Calculated properties

Compound	Symmetry	Case	Theory	Remark	Result	measured
MgHF	Pmn2_1	-	GW (G0W0 from PBE)	-	E_onset (α = 10 μm⁻¹) 8.539 eV; power reflection coefficient at 589 nm 3.838 %; refractive index at a wavelength of 589 nm 1.487; optical extinction coefficient at a wavelength of 589 nm 0.000; refractive index at a wavelength of 193 nm 1.641; optical extinction coefficient at a wavelength of 193 nm 0.000	-
In3S4	Cmmm	-	vdW-DF-cx	-	density of states N(E) averaged over approximately EF ± 0.2 eV 0.139 states/eV per atom	-
BaVCoP2	I-4m2	at 6 GPa	WC	-	magnetic moment per atom 0.09 Bohr magnetons per atom	-
Rb2NaBi	P6_3/mmc	-	DFT-r2SCAN	-	K0 12 GPa	-
Ti2NbCo4Ge4	Immm	-0.75% biaxial strain in the (010) plane	DFT-r2SCAN	-	calculated band gap Eg 0.00 eV	-
TiRuRhB	F-43m	-	WC	-	density of states N(E) averaged over approximately EF ± 0.2 eV 0.127 states/eV per atom	-
KAuCl4	P21/c	+1.6% uniaxial strain along [010]	DFT-r2SCAN	-	electron effective mass m* 0.95 m_e	-
La2NiCuGe2	P-6m2	+2% biaxial strain in the (0001) plane, other dimensions held	DFT-PBEsol	-	density of states N(E) averaged over approximately EF ± 0.2 eV 0.791 states/eV per atom; elastic strain energy 11.46 meV per atom; direction-averaged in-plane stress σip (positive for tension) 4.134 GPa	-
Ba2TcO4	I4/mmm	-	MACE-MPA-0 (machine-learned potential)	-	volume 15.8 A^3/atom	-
Zn3HgS2Se2	R3m	-	SevenNet-0 (machine-learned potential)	without LO-TO splitting	highest-frequency Γ mode without LO–TO splitting 288 1/cm	-
Nb2CS2	R-3m	+1.6% uniaxial strain along [11-20], other dimensions held	PBEsol+DMFT	-	largest long-lived d-shell local moment in the paramagnetic state 0.044 μ_B; max. instantaneous d moment 1.661 μ_B; m*/m_band 1.046	-
RbSnTe2	I4/mcm	-	DFT-PBEsol	-	volume 35.2 A^3/atom	-
MnFe2Si3	Cmmm	-	r2SCAN+rVV10	-	magnetic moment per atom 0.81 Bohr magnetons per atom	-
Sc4Bi2SeS	I-4m2	-	DFT-PBEsol	-	ΔEf -1.19 eV/atom	-
Ir2Rh4Al3Ga3	Pmmm	+1.6% uniaxial strain along [100]	DFT-r2SCAN	doubtful: the average over energy may be far from the value at the Fermi level itself, and can even change the other way	density of states N(E) averaged over approximately EF ± 0.4 eV 0.326 states/eV per atom	-
MoCr4Ga	F-43m	-	DFT-PBEsol	without LO-TO splitting	highest-frequency Γ mode without LO–TO splitting 412 1/cm	-
LiLuNiPb	F-43m	-	DFT-PBEsol	-	single-crystal elastic constant C44 66.44 GPa; Hill-averaged Poisson ratio 0.232; isotropic aggregate VP 3.828 km s⁻¹; isotropic aggregate VS 2.261 km s⁻¹; ΘD (elastic) 290.6 K	-
Au2CuSb	P4/mmm	-	MVS	-	density of states N(E) averaged over approximately EF ± 0.2 eV 0.306 states/eV per atom; avg. Fermi velocity vF 8.701 10⁵ m/s	-
SrMgPt4Sn2	R-3m	-	DFT-PBEsol	-	volume 19.8 A^3/atom	-
RhSn	Pm-3m	-	DFT-r2SCAN	-	density of states N(E) averaged over approximately EF ± 0.2 eV 0.772 states/eV per atom; avg. Fermi velocity vF 4.739 10⁵ m/s; ΔE (vs. P213 phase) 162.6 meV per atom	-
Zr3MoC4	R-3m	-	DFT-PBEsol	without LO-TO splitting	highest-frequency Γ mode without LO–TO splitting 665 1/cm	-
TiPd2	I4/mmm	at 20 GPa	DFT-r2SCAN	-	ΔV/V0 -8.648 %	-
Ti4Pt5Pd	P4/mmm	-	DFT-PBEsol	-	lowest Γ-point phonon frequency excluding acoustic modes (imaginary reported as negative) 44.29 1/cm	-
C6H4Br2S	P2_1/c	at 1 GPa	HSE06+D3	-	a 9.522 Å; lattice parameter b 7.092 Å; lattice parameter c 11.23 Å; density 2.502 g cm⁻³; ⟨dNN⟩ 1.292 Å; minimum first-shell coordination distance d_min of C 1.078 Å	C6H4Br2S (P21/c): a = 9.684, b = 7.238, c = 11.484 Å (single crystal, 173 K, single-crystal X-ray diffraction, on the paper's own axes)
MnGe7SeTe7	Cm	-	DFT-PBEsol	-	magnetic moment per atom 0.31 Bohr magnetons per atom	-
ScWCr	Imma	-	MACE-MPA-0 (machine-learned potential)	-	K0 142 GPa	-
C10H14MgN4O8	P-1	+1.5% biaxial strain in the (001) plane, other dimensions held	HSE06+D3	-	calculated direct band gap 4.851 eV	-
ordered Cd0.5Hg0.5S	Pna2_1	+0.75% biaxial strain in the (001) plane	PET-OMat-S (machine-learned potential)	-	elastic strain energy 0.807 meV per atom; direction-averaged in-plane stress σip (positive for tension) 0.646 GPa	-
La3ZnN	P4/mmm	-	SCAN+rVV10	-	volume 24.0 A^3/atom	-
MoO3	P6_3	-	DFT (LDA)	-	calculated direct band gap 2.589 eV	MoO3 (orthorhombic alpha-MoO3, Pnma): smallest direct gap = 3.2 eV (nanostructure, diffuse reflectance spectroscopy)
ordered Ta1.5Nb0.5Mo	I4/mmm	I4/mmm order with 67% unlike pairs	DFT-r2SCAN	-	ΔEf -0.12 eV/atom	-
TiAgGa	P6_3/mmc	+1.5% biaxial strain in the (0001) plane	DFT-r2SCAN	-	volume 16.6 A^3/atom	-